## C15 ScAl2
r2SCAN results
cell volume per atom: 18.0 Å^3/atom

## TiWAl2 (space group I4/mmm)
PBEsol results
cell volume per atom: 15.3 Å^3/atom

## ordered Ge0.5Sn0.5VC (space group P3m1)
LDA results
cell volume per atom: 14.6 Å^3/atom

## MgCdZn2Te4 (space group Cm), +0.75% biaxial strain in the (001) plane
r2SCAN results
cell volume per atom: 31.6 Å^3/atom

## TiVP2 (space group Imm2), +0.8% isotropic strain within the (010) plane
PBE results
cell volume per atom: 14.6 Å^3/atom

## Sr2NbTiO6 (space group P4/mmm), -1% isotropic strain within the (001) plane
PET-OMat-S (machine-learned potential) results
cell volume per atom: 12.8 Å^3/atom

## ordered W0.25Mo0.75S0.75Se1.25 (space group P3m1)
GFN1-xTB (tight binding) results
remark: doubtful: it relaxed to a cell whose proportions differ from the given one's by over 8%
cell volume per atom: 18.8 Å^3/atom

## ordered Ba0.5Sr0.5Zr0.5Ti0.5O3 (space group Pmm2), +3% isotropic strain within the (001) plane
r2SCAN results
cell volume per atom: 14.2 Å^3/atom

## ordered Ta0.5Nb0.5W2.5Mo0.5 (space group R3m)
SevenNet-l3i5 (machine-learned potential) results
cell volume per atom: 16.5 Å^3/atom

## Ti4CoAlN2 (space group P-6m2), pressure: 3 GPa
PBEsol results
cell volume per atom: 11.9 Å^3/atom

## KBaFe4As4 (space group C2/m)
MACE-MPA-0 (machine-learned potential) results
cell volume per atom: 19.5 Å^3/atom

## RuCo2NiSi8 (space group Cm), under uniaxial strain of -1% in the [001] direction
PET-OMat-S (machine-learned potential) results
cell volume per atom: 13.6 Å^3/atom

## YGaAlN3 (space group P3m1)
r2SCAN results
cell volume per atom: 10.7 Å^3/atom

## calcite-type FeBO3 (space group R-3c), spins ferromagnetic
r2SCAN results
cell volume per atom: 9.0 Å^3/atom
experiment: FeBO3 (R-3c): volume 8.95 Å³/atom (diffraction)

## PdPt3Te4 (space group Cm), +2% isotropic strain within the (010) plane
PBE+D3(BJ) results
cell volume per atom: 22.7 Å^3/atom

## ordered LaTa0.5Nb0.5O4 (space group C2)
r2SCAN results
cell volume per atom: 13.8 Å^3/atom

## 1T-CrSe2
optB88-vdW results
cell volume per atom: 20.9 Å^3/atom

## NbO (space group Pm-3m)
MACE-MPA-0 (machine-learned potential) results
cell volume per atom: 12.8 Å^3/atom
experiment: volume 12.44 Å³/atom (diffraction)

## Na2Nb2O3Se3 (space group R3)
PBE results
cell volume per atom: 18.6 Å^3/atom

## TiPbCSn (space group P3m1)
PBEsol results
cell volume per atom: 20.4 Å^3/atom

## SnO2 (space group P3221)
r2SCAN results
cell volume per atom: 16.7 Å^3/atom
experiment: SnO2 (P42/mnm): volume 11.91 Å³/atom (diffraction)

## ordered InTe0.5Se0.25S0.25 (space group P3m1)
PBE+D3(BJ) results
cell volume per atom: 31.3 Å^3/atom

## ordered ZnSn0.5Ge0.5O3 (space group R3)
PBE results
cell volume per atom: 10.8 Å^3/atom

## PbGe3Se4 (space group Pm)
rev-vdW-DF2 results
cell volume per atom: 24.9 Å^3/atom